First-principles data

Crystal  Space group  Case  Theory  Remark  Result  experiment
CsVS₂O₈  P3̄  neutral v_O (2-fold site), supercell size: 36 atoms  HISS  doubtful  calculated largest spacing between adjacent energy levels near the Fermi level 4.131 eV  -
CdZnSeTe  Cc  Hg_Zn, site fraction 1/8  HSE06  -  calculated largest spacing between adjacent energy levels near the Fermi level 1.561 eV; calculated HOMO-LUMO energy gap ΔEHL 1.561 eV  -
Y3PO3  P-1  N substituting for O (site 3 of 3), 1 in 12  r²SCAN  -  calculated largest spacing between adjacent energy levels near the Fermi level 1.647 eV; calculated HOMO-LUMO energy gap ΔEHL 0.000 eV  -
GeGa₂O₄  Ama2  -  HSE06  -  calculated largest spacing between adjacent energy levels near the Fermi level 4.634 eV; calculated HOMO-LUMO energy gap ΔEHL 4.634 eV  -
CsCuS₄  P2₁2₁2₁  Se_S (next to 1 Cu and 1 S), site fraction 1/32  LDA  -  calculated largest spacing between adjacent energy levels near the Fermi level 1.560 eV; calculated HOMO-LUMO energy gap ΔEHL 1.560 eV  -
GeSi₄C₄Sn  I4̄  Ga_Ge, site fraction 1/4  mBJ  -  calculated largest spacing between adjacent energy levels near the Fermi level 1.173 eV; calculated HOMO-LUMO energy gap ΔEHL 0.000 eV  -
HgGa₂Se₂Te₂  C2  neutral V_Se, supercell size: 35 atoms  DD-r2SCANH  -  calculated largest spacing between adjacent energy levels near the Fermi level 1.789 eV; calculated HOMO-LUMO energy gap ΔEHL 1.789 eV  -
palmierite-type Sr₃V₂O₈  -  -  HISS  -  calculated largest spacing between adjacent energy levels near the Fermi level 6.247 eV; calculated HOMO-LUMO energy gap ΔEHL 6.247 eV  optical gap 3.75 eV (powder, diffuse reflectance edge)